TeSO4 (Cc, #9), neutral lithium interstitial (Li_i), 24-atom cell, from the pure elements / DFT-PBEsol / E_form: -0.99 eV
GaHgZnV (Pmmm, #47) / DFT (LDA) / D(E) averaged from about 0.4 eV below to about 0.4 eV above EF: 0.676 states/eV per atom
La2O (P4/mmm, #123), (110)-oriented surface, 10.2 Å film / DFT-HSE06 / work function φ: 2.42 eV
TaGe2 (P6222), (11-20) surface, 9.1 Å film / DFT (LDA) (remark: doubtful) / D(E) averaged from about 0.2 eV below to about 0.2 eV above EF: 0.359 states/eV per atom
Cd2RaAs2 (P-3m1, #164) / PET-MAD-S 1.6 (machine-learned potential) / elastic tensor component C44: 7.86 GPa / polycrystalline Poisson's ratio ν (Hill average): 0.355 / longitudinal sound velocity vl (polycrystalline): 3.058 km/s / transverse sound velocity vt of the polycrystalline aggregate: 1.450 km/s / ΘD (elastic): 157.8 K
germanium disulphide (Fdd2, #43), bismuth atom occupying a germanium lattice site (BiGe) (site 1 of 2), 1 in 12 / DFT (LDA) / net spin magnetic moment per cell: 1 Bohr magnetons / maximum local spin moment: 0.308 Bohr magnetons
Hg2CdSeTe2 (I-4m2, #119), vanadium atom occupying a cadmium lattice site, 1 in 5 / r²SCAN+D3(BJ)-ATM (remark: doubtful) / energy of substitution: 0.69 eV
CuCrSnSe4 (Imma) / DFT-PBEsol / average volume per atom: 21.5 Å^3/atom
SrReO3 (C2/m) / DFT-r2SCAN (remark: doubtful) / hole conductivity effective mass (directional harmonic mean): 2.346 m_0
TiZr3O8 (Cmmm, #65), (100)-oriented surface, 10.1 Å film / DFT-HSE06 / calculated bandgap energy: 3.87 eV
WLuSr2O6 (C2/m, #12), neutral native strontium interstitial (Sr_i), 30-atom cell / EV93 / D(E) averaged from about 0.4 eV below to about 0.4 eV above EF: 0.407 states/eV per atom
KCdCO<sub>3</sub>F (No. 188), Rb dopant on a K site, on 1 of 6 sublattice sites / DD-RSH-CAM / calculated maximum gap around the Fermi energy: 8.162 eV / calculated energy of the lowest unoccupied state relative to the highest occupied state: 8.162 eV [measured: undoped KCdCO3F (P-6m2): optical gap = 5.11 eV (powder, diffuse reflectance)]
Ga3Fe7 (P-1, #2) / DFT-PBEsol / cell parameter a: 3.636 Å / length of lattice vector b: 5.099 Å / lattice parameter c: 6.755 Å
ZnAgTi4 (P4/mmm, #123), (110)-oriented surface, 4.2 Å film / BEEF-vdW / work function φ: 4.20 eV
ZnMgSr2 (P4/mmm, #123), lithium atom occupying a zinc lattice site (LiZn), 25% Li / MN15-L / D(E) averaged from about 0.4 eV below to about 0.4 eV above EF: 0.915 states/eV per atom
TaHfSi (P4/nmm, #129), (100)-oriented surface, 5.7 Å film / SCAN+rVV10 / surface energy: 2.81 J m⁻²
Y3PTe2, (10-10) surface slab, about 11 Å thick (on the ordered crystal's own axes) / DFT-PBEsol / work function φ: 3.37 eV
Al4Ga4N7P (Cm, #8), neutral phosphorus on the gallium site (PGa) (site 3 of 4), 32-atom cell, from the pure elements / r²SCAN+D4 (remark: doubtful: it includes the strain energy of another functional's geometry) / E_form: 3.61 eV
GaBPSb (Cm, #8), neutral missing antimony atom (VSb) (site 2 of 3), 24-atom cell / r²SCAN+SOC / D(E) averaged from about 0.4 eV below to about 0.4 eV above EF: 0.153 states/eV per atom
MoGeO2 (R-3m, #166), (11-20)-oriented surface, 5.6 Å film / DFT-r2SCAN / D(E) averaged from about 0.2 eV below to about 0.2 eV above EF: 0.265 states/eV per atom
laurionite-type BaHOCl, (010)-oriented surface, 4.8 Å film / DFT-HSE06 / calculated bandgap energy: 5.81 eV
AgGeTaO5 (C2/c, #15), platinum atom occupying a silver lattice site (PtAg), 1 in 4 / DFT-HSE06 / calculated maximum gap around the Fermi energy: 2.089 eV / calculated energy of the lowest unoccupied state relative to the highest occupied state: 2.089 eV / net spin magnetic moment per cell: 1 Bohr magnetons / maximum local spin moment: 0.697 Bohr magnetons
Mg5Bi, (10-10) film, about 8 Å thick ({11-20} on the underlying hexagonal axes), with In for the outermost Mg / DFT-HSE06 / calculated bandgap energy: 0.00 eV
ZnPt5Rh4 (P4/mmm, #123) / DFT-PBEsol / D(E) averaged from about 0.2 eV below to about 0.2 eV above EF: 1.478 states/eV per atom / isotropic shear modulus μ (Hill approximation): 109.2 GPa / aggregate Young's modulus Y (VRH): 288.7 GPa / elastic tensor component C11: 438.0 GPa / elastic tensor component C12: 164.5 GPa / elastic tensor component C13: 216.8 GPa
V2CuF12 (P-1, #2) / r²SCAN+D3(BJ) (remark: doubtful) / effective mass of electrons: 5.58 m_0
Sn3Sc4Y2O2 (I4/mmm, #139), (101)-oriented surface, 12.8 Å film / HISS / calculated bandgap energy: 0.00 eV
Cd5Au3 (C2/c, #15), zinc atom occupying a cadmium lattice site (ZnCd) (6-fold site), 1 in 20 / r²SCAN+SOC (remark: doubtful: it includes the strain energy of another functional's geometry) / energy of substitution: -0.13 eV
InCu2BSe4 (I-4, #82), bromine atom occupying a selenium lattice site (BrSe), 1 in 20 / DFT (LDA) (remark: doubtful) / net spin magnetic moment per cell: 0.368 Bohr magnetons / maximum local spin moment: 0.075 Bohr magnetons
molybdic oxide (P1, #1), neutral missing oxygen atom (VO) (site 3 of 12), 32-atom cell / mBEEF / calculated maximum gap around the Fermi energy: 1.735 eV / calculated energy of the lowest unoccupied state relative to the highest occupied state: 0.227 eV [measured: undoped MoO3 (Pnma): band gap = 2.9 eV (direct)]
AlV3 (P4/mmm, #123) / DFT (LDA) / D(E) averaged from about 0.2 eV below to about 0.2 eV above EF: 0.775 states/eV per atom / mean Fermi velocity ⟨vF⟩: 2.736 10⁵ m/s
ZnTiNb2O8 (P2), neutral Ti-on-Nb antisite (6-fold site), 24-atom cell / DFT-r2SCAN / net spin magnetic moment per cell: 1 Bohr magnetons / maximum local spin moment: 0.446 Bohr magnetons
Mo5Ta4Ti (P4/mmm, #123), (110)-oriented surface, 4.5 Å film / DFT-r2SCAN / surface energy: 2.82 J m⁻²